First-principles data

Calculations on Sr2MnInO5 (space group Ima2, #46) with r2SCAN+U yield a theoretical band-gap energy of 0.94 eV.
Experiment gives Li2Se (Fm-3m) a volume of 18.05 Å³/atom (diffraction). With HSE06, we obtain for antifluorite Li2Se (space group Fm-3m) a volume of 17.8 Å3/atom.
Calculations on Lu2S3 (lutetium sulfide) (space group Pnma, #62) with HSE06 yield a theoretical direct band gap of 1.48 eV.
Calculations on TiF4 (titanium tetrafluoride) (space group I-4, #82) with r2SCAN yield a volume of 15.3 Å3/atom.
Calculations on CrAsO4 (chromium arsenate) (space group I4_1md, #109) with r2SCAN+U yield a decomposition energy ΔEd (compound minus competing phases) of 9 meV per atom.
Calculations on MgTi3CN3 (space group Pm-3m, #221) with r2SCAN yield a B0 of 263 GPa.
With r2SCAN+rVV10, we obtain for YInSe2 (space group R-3m, #166) a volume of 28.0 Å3/atom.
Calculations on AuAlO2 (space group I41/a) with r2SCAN+rVV10 yield a B0 of 65 GPa.